{"formula": "CdI₂", "case": "2D sheet", "xc": "vdW-DF2", "remark": "without LO-TO splitting", "highest-frequency Γ mode without LO–TO splitting [1/cm]": 137}
{"formula": "2H-SnS2", "sg": "P-3m1", "experiment": "highest zone-centre phonon = 339 cm⁻¹ (single crystal, room-temperature far-infrared reflectivity)", "xc": "r²SCAN+D3(BJ)-ATM", "remark": "without LO-TO splitting", "highest-frequency Γ mode without LO–TO splitting [1/cm]": 345}